First-principles data

We ran r²SCAN on Ti7CuC6N2 in Fm-3m, cubic and found that its enthalpy of formation is -0.85 eV atom⁻¹.
We ran r²SCAN+U on NbWO5 in P2/m, monoclinic and found that its cell volume per atom is 13.6 A^3/atom.
Experimentally, MnAs (P63/mmc) has a bulk modulus of 28.8 GPa (single crystal, Reuss value from compliances measured by Dörfler and Bärner). When MnAs in F-43m is calculated with r²SCAN, the incompressibility is 61 GPa.
When the (100) surface of BiHf7Si7O27(BO3)(O2) in Pm is calculated with r²SCAN+rVV10, the specific surface energy is 0.63 J m⁻².
When Mg3In4Se9 in C2, monoclinic is calculated with r²SCAN+rVV10, the magnetic moment per atom is 0.00 μB per atom.
When Bi2MgO4 in P42/mbc, tetragonal is calculated with HSE06, the theoretical E_gap is 3.40 eV.
When the AuScSe2 (01-15) surface in R-3m, rhombohedral is calculated with r²SCAN+rVV10, the specific surface energy is 0.51 J m⁻².
We ran PBEsol on CaNb2O4 in Cmm2, orthorhombic and found that its theoretical E_gap is 1.27 eV.
We ran r²SCAN on Sr2MnTiO6 in P4/mbm and found that its magnetic moment per atom is 0.00 μB per atom.
We ran r²SCAN on the (116) surface of Sr3Al10Si2 in I4/mmm and found that its E_vac − EF is 3.83 eV.
When ordered Sr2Zr0.5Ti0.5GeO6 in P3221, trigonal is calculated with r²SCAN, the enthalpy of formation is -2.98 eV atom⁻¹.
We ran r²SCAN+rVV10 on CoSbTe2 in Immm and found that its magnetic moment per atom is 0.25 μB per atom.
When the (001) surface of SrSnSe2 in C2/m is calculated with r²SCAN+rVV10, the specific surface energy is 0.42 J m⁻².
We ran r²SCAN on the Ni2Cu49Ge6 (001) surface in Cm, monoclinic (remark: on the NiCuGe side of (001), next to Cu and Ni) and found that its DFT-r2SCAN reaction barrier for H2O dissociation starting from the free molecule and clean surface is 0.06 eV, its Ea(H2O* dissociation, r2SCAN) is 0.65 eV, its ETS(H2O dissociation, r²SCAN) is 0.06 eV and its r²SCAN co-adsorption energy of adjacent H2O fragments is -1.12 eV.
When a substitutional Ni impurity at the Cu site in NaCuHgHfO4 in Pbcm, orthorhombic is calculated with r²SCAN, against HSE06's band edges, the donor energy level below the bottom of the conduction band is 2.29 eV, the deepest defect transition level, from the nearer of the VBM and CBM is 1.12 eV, the acceptor transition level relative to the valence band maximum is 2.04 eV, the classical capture barrier is 0.34 eV and the E_peak of the acceptor emission is 1.12 eV.
When the Sr4AgTa3O12 (10-1) surface in P21/c, monoclinic is calculated with r²SCAN, the specific surface energy is 0.77 J m⁻².